Compound & Space group & System & lab value & Theory & Remark & Result \\
\hline
BaCd3F8 & Pm-3m & - & - & HSE06@PBE & - & theoretical band gap 5.44 eV \\
K4BeP2 & R-3m & - & - & DFT-PBEsol & - & bulk modulus 19 GPa \\
TaMoCAs & P3m1 & - & - & AM05 & - & formation energy -0.21 eV/atom \\
CaZnC$_{2}$O$_{6}$ & R-3 & - & density = 3.45 g/cm³ (minrecordite), a = 4.818, c = 16.029 Å (minrecordite) & DFT-PBEsol & - & density 3.517 g/cm³; mean distance to the nearest neighbour 1.478 Å; lattice constant a 4.812 Å; lattice constant c 15.93 Å; mean distance from the Zn site to its 6 nearest neighbours 2.100 Å \\
aluminum nitride & - & -2.25% uniaxial strain along [11-20] & unstrained AlN (wurtzite, P63mc): band gap = 6.02 eV (298 K) & DFT-HSE06 & - & theoretical band gap 5.71 eV \\
TiMo$_{3}$ & P2/m & - & - & SevenNet-l3i5 (machine-learned potential) & - & lowest optical phonon at the zone centre (negative if imaginary) 126.6 cm⁻¹ \\
Na3As-type lithium phosphide & - & - & - & DFT-PBE & - & hole mass (harmonic mean over directions) 0.648 m_e \\
antifluorite sodium selenide & Fm-3m & at 1 GPa & - & DFT-PBE & - & theoretical smallest direct gap 2.224 eV \\
diniobium carbide & P-3m1 & at 3 GPa & - & DFT (LDA) & - & volume 13.5 Å³/atom \\
Heusler LuPd$_{2}$In & Fm-3m & - & - & DFT-PBEsol & - & density of states within about 0.2 eV of the Fermi level 0.456 states/eV per atom; mean Fermi velocity 7.293 10⁵ m/s; shear modulus (Hill average) 40.27 GPa; Young's modulus (Hill average) 109.3 GPa; elastic constant C11 157.8 GPa; elastic constant C12 112.3 GPa \\
LiCu2Al & Fm-3m & - & - & PET-OMAD-S (machine-learned potential) & - & bulk modulus 91 GPa \\
Cr3Ga & Pm-3n & - & formation enthalpy = -47.1 kJ/mol (give or take 0.019, by high-temperature direct synthesis calorimetry) & DFT (LDA) & - & formation energy -0.09 eV/atom \\
Al$_{3}$PAsSb & Imm2 & - & - & PBEsol+D3 & doubtful & electron effective mass 0.33 m_e \\
lithium niobite & P6$_{3}$/mmc & +1.5% biaxial strain in the (0001) plane, other dimensions held & - & GW (G0W0 from PBE) & - & theoretical smallest direct gap 2.333 eV \\
2H-CuInO2 & P63/mmc & - & CuInO2 (3-layer polytype, R-3m): highest zone-centre phonon = 678 cm⁻¹ (powder, Raman) & PET-OMAD-S (machine-learned potential) & without LO-TO splitting & highest zone-center phonon 705 cm-1 \\
Cs$_{2}$AgYBr$_{6}$ & Fm-3m & - & - & PET-OMAD-S (machine-learned potential) & - & volume 34.1 Å³/atom \\
Al$_{2}$GaP$_{2}$As & I-4m2 & - & - & DFT (LDA) & doubtful: it includes the strain energy of another functional's geometry & formation energy -0.49 eV/atom \\
ordered In$_{0.5}$Ga$_{0.5}$P$_{0.5}$As$_{0.5}$ & R3m & - & - & DFT-PBEsol & - & bulk modulus 67 GPa \\
ZrCO$_{4}$ & I4$_{1}$/amd & - & - & DFT-PBEsol & - & elastic Debye temperature 750.1 K \\
α-titanium & - & -0.8% biaxial strain in the (0001) plane & unstrained Ti (P63/mmc): volume = 17.66 Å³/atom (diffraction) & DFT-PBEsol & - & volume 16.6 Å³/atom \\
ordered Mg$_{0.5}$Zn$_{0.5}$O & P3m1 & -0.75% biaxial strain in the (0001) plane & Mg0.5Zn0.5O (alloy, P63mc): band gap = 4.5 eV (film) & HSE06@PBE & - & theoretical smallest direct gap 3.600 eV \\
TiSiC$_{2}$ & P3m1 & - & - & DFT-PBEsol & - & lowest optical phonon at the zone centre (negative if imaginary) 200.4 cm⁻¹ \\
ordered BaTe$_{0.75}$S$_{0.25}$ & Pm-3m & - & - & revPBE & - & volume 42.8 Å³/atom \\
ordered K$_{0.5}$Li$_{0.5}$Br & P4/mmm & - & - & DFT-PBEsol & - & electron effective mass 0.38 m_e \\